First-principles data

When orthorhombic Gd5Re2C7 (Cmmm, orthorhombic) is calculated with PBE+U, the net magnetic moment is 2.53 μB per atom.

When spinel ZnCr2S4 is calculated with HSEsol, the net magnetic moment is 0.86 μB per atom. Measurements on ZnCr2S4 (Fd-3m) find a saturation moment per atom of 0.8571 μB (single crystal, in a saturating field, 1.5 K, pulsed-field magnetisation).

We ran PBE+U on rhombohedral CaLa2FeO6 (R-3, rhombohedral) (+0.5% [0001] uniaxial strain) and found that its net magnetic moment is 0.40 μB per atom.

We ran LDA on orthorhombic Pd2FeCo (Pmm2, orthorhombic) (keeping the Mn2FeCo lattice) and found that its net magnetic moment is 1.19 μB per atom.

We ran PBE on hexagonal V5CoAs3 (P6_3/mcm, hexagonal) and found that its net magnetic moment is 0.00 μB per atom.

When rhombohedral K2MoCl3Br3 (R3m, rhombohedral) is calculated with PBEsol, the net magnetic moment is 0.22 μB per atom.

When trigonal FePtNi (P3m1, trigonal) (biaxially strained by +1% in the (0001) plane) is calculated with PBEsol, the net magnetic moment is 1.26 μB per atom.

When V2O3 (Ia-3) is calculated with AM05, the net magnetic moment is 0.80 μB per atom.

We ran PBEsol on CrNiSTe (P3m1) and found that its net magnetic moment is 0.56 μB per atom.

We ran LAK on rhombohedral CoAl (R-3m, rhombohedral) (biaxially strained by +2% in the (0001) plane) and found that its net magnetic moment is 0.75 μB per atom.

When NaPbFe2F9 (C2/c) is calculated with r2SCAN, the net magnetic moment is 0.00 μB per atom.

When a two-dimensional crystal of CuCoSeTe (keeping the FeCoSeTe lattice) is calculated with LDA, the net magnetic moment is 0.51 μB per atom.

When orthorhombic VNbO4 (Cmmm, orthorhombic) (biaxially strained by +0.5% in the (100) plane) is calculated with PBE, the net magnetic moment is 0.32 μB per atom.

When NiO (Fm-3m) (+1.6% biaxial strain in the (110) plane) is calculated with PBEsol (remark: not the ground state), the net magnetic moment is 0.82 μB per atom.

When trigonal HfV4S5Se5 (P3m1, trigonal) (at a pressure of 1 GPa) is calculated with rSCAN, the net magnetic moment is 0.28 μB per atom.

We ran PBEsol on tetragonal Mn3Al (I4/mmm, tetragonal) (biaxially strained by -1% in the (001) plane) and found that its net magnetic moment is 0.38 μB per atom.

When Fe2PtNi (R-3m) is calculated with PBEsol, the net magnetic moment is 1.59 μB per atom.

When orthorhombic FeNiB2 (Amm2, orthorhombic) (applied [001]–[010] shear of +1.5%) is calculated with vdW-DF2, the net magnetic moment is 0.29 μB per atom.

We ran vdW-DF-cx on orthorhombic MnS (Cmc2_1, orthorhombic) (under uniaxial strain of +1% in the [001] direction, other dimensions fixed) and found that its net magnetic moment is 0.00 μB per atom.

When orthorhombic Re3Co5 (Pmm2, orthorhombic) (biaxially strained by +2.4% in the (010) plane) is calculated with PW91, the net magnetic moment is 0.63 μB per atom.

When tetragonal FeCo2Ni (P4/mmm, tetragonal) is calculated with PBE, the net magnetic moment is 1.62 μB per atom.

When FeAgSi2 (Pmn21) (at 6 GPa) is calculated with PBE, the net magnetic moment is 0.25 μB per atom.

We ran PBE+U on Mn6PbO8 (Fm-3m) and found that its net magnetic moment is 1.73 μB per atom.

When orthorhombic PtNi3 (Pmmm, orthorhombic) is calculated with LDA, the net magnetic moment is 0.59 μB per atom. As measured, Ni0.75Pt0.25 (alloy) has a saturation moment per atom of 0.44 μB.